First-principles data

Q: What does DD-r2SCANH with spin-orbit coupling give for cubic Ba2CaO6W?
A: The excess of the least direct gap over the band gap by DD-r2SCANH is 0.05 eV.

Task: estimate the HSE06 hybrid DFT result for aktashite (As4Cu6Hg3S12).
Answer: volume 20.8 Å³ per atom
When it is measured, the volume is 20.31 Å³/atom (diffraction).

Q: What does r2SCAN+D4 give for FSSc in C2/m?
A: The density is 3.02 g/cm³.

Task: estimate the a learned potential, on a structure that the potential relaxed and DFT didn't result for F2PbTe2Tl in Pmma.
Answer: volume by a learned potential, on a structure that it relaxed and DFT didn't 27.02 Å³ per atom, formation energy by a learned potential, on a structure that it relaxed and DFT didn't -1.075 eV per atom and energy above rivals by a learned potential, on a structure that it relaxed and DFT didn't 167 meV per atom

Q: What does a fit to the RPA's screening (on r2SCAN's bands) give for Br2InTl in Pmmn?
A: The inverse range of the screening is 1.14 Å⁻¹.

Q: What does DFT (PBEsol) give for MoSb2Zr5 in I4/mcm?
A: The net magnetic moment is 0.00 μB per atom.

Q: What does r2SCAN+rVV10 give for BiSeBr in Pnma?
A: The computed Kane energy of the transition across the least direct gap is 0.80 eV and the computed height of the onset of absorption above the band gap is 0.15 eV.

Q: What does r2SCAN+rVV10 give for BaSrSb in I4/mmm?
A: The volume is 40.2 Å³ per atom.

Task: estimate the r2SCAN meta-GGA result for Nd6O25Ti8 in C2/c.
Answer: volume 12.6 Å³ per atom

Q: What does HSE06 hybrid DFT give for HLuO2 in P21/m?
A: The computed band gap is 5.63 eV.

Q: What does linear response in PBEsol give for Pd2PtAg in Cmmm?
A: The electron-phonon coupling λ is 0.25.

Q: What does r2SCAN+rVV10 give for FLi2 in R-3m?
A: The density is 1.55 g/cm³, the cohesive energy is 3.38 eV/atom and the states at Fermi level is 0.122 per eV per atom.

Q: What does a calculation of effective masses (r2SCAN on HSE06's structure, without spin-orbit coupling) give for AgNa5S6Sb2 in Pm?
A: The electron mass in the lightest direction is 0.53 mₑ, the electron mass in the heaviest direction is 0.85 mₑ, the density-of-states mass of the electrons is 0.63 mₑ, the electrons' distance to the next band at their edge is 0.63 eV, the electrons' least distance to the next band, among the states near their edge is 0.48 eV and the distance from the electrons' edge to the other spin's is 0.00 eV.

Task: estimate the r2SCAN meta-GGA result for cubic double perovskite AlO6SbSr2.
Answer: density 5.94 g/cm³, energy above competing phases -28 meV/atom and cohesive energy 5.46 eV/atom

Task: estimate the phonons alone in r2SCAN, at 300 K result for DyIr3B2 in P6/mmm.
Answer: mean free path of electrons at 300 K in r2SCAN 4.3 nm

Task: estimate the r2SCAN+rVV10 result for BiSbSe2S in R3m.
Answer: lowest optical vibration at Γ 42 cm⁻¹, highest vibration at Γ, with the longitudinal shift 247 cm⁻¹ and mean frequency of the polar vibrations 75 cm⁻¹

Q: What does r2SCAN+rVV10 give for AuKS2 in C2/m?
A: The volume is 27.1 Å³ per atom.

Q: What does r2SCAN meta-GGA give for LiNbO2 in P63/mmc (remark: without LO-TO splitting)?
A: The highest zone-center phonon frequency is 715 cm⁻¹.

Task: estimate the r2SCAN+D4 result for AgC2O6Rh in P63/m.
Answer: volume 10.8 Å³ per atom

Task: estimate the r2SCAN meta-GGA result for Ga4Ge3O12 in C2/m.
Answer: formation energy -1.95 eV per atom

Q: What does r2SCAN meta-GGA give for fergusonite LaNbO4 in C2/c?
A: The density is 5.85 g/cm³, the energy above competing phases is -97 meV/atom and the cohesive energy is 7.05 eV/atom.
Experiment gives it a density of 5.906 g/cm³ (monoclinic, powder, X-ray density, XRD unit cell).

Task: estimate the DD-RSH-CAM with spin-orbit coupling result for Bi2Cl4HgSe2 in C2/m.
Answer: computed band gap 2.75 eV

Q: What does HSE06+D3 give for S2SeZr in P21/m?
A: The net magnetic moment is 0.00 μB per atom.

Task: estimate the DFT (PBEsol) result for CNNb2 in R-3m.
Answer: logarithmic mean energy of the phonons that couple 26.1 meV, London penetration depth without defects 38 nm, coherence length without defects 74 nm, spread of the superconducting gap over the Fermi surface 28 % and product of λ and the phonons' mean square energy 954 meV²

Q: What does r2SCAN with independent particles and HSE06's gap, where absorption reaches 1 per μm give for B2BeO8Sn4 in P-4?
A: The photon energy at which absorption reaches 1 per μm is 2.16 eV.

Task: estimate the r2SCAN+rVV10 result for Cd5Cl2Te4 in C2.
Answer: formation energy -0.74 eV per atom

Q: What does r2SCAN meta-GGA give for NiCuAl2Si2 in R3m?
A: The net magnetic moment is 0.00 μB per atom.

Q: What does r2SCAN meta-GGA give for Cl3HgInTe in P21/m?
A: The electronic permittivity is 4.65.

Q: What does r2SCAN meta-GGA give for AcSiTc in P4/nmm?
A: The volume is 23.7 Å³ per atom.

Task: estimate the r2SCAN+rVV10 result for PdSSe in P21/c.
Answer: formation energy -0.31 eV per atom

Task: estimate the r2SCAN+rVV10 result for Hg2GeSe4 in I-4.
Answer: net magnetic moment 0.00 μB per atom

Q: What does a learned potential, Reuss's bound at 300 K, on a structure that the potential relaxed and DFT didn't give for LaP2Zr in R-3m?
A: The Reuss bulk modulus at 300 K by a learned potential is 109.7 GPa.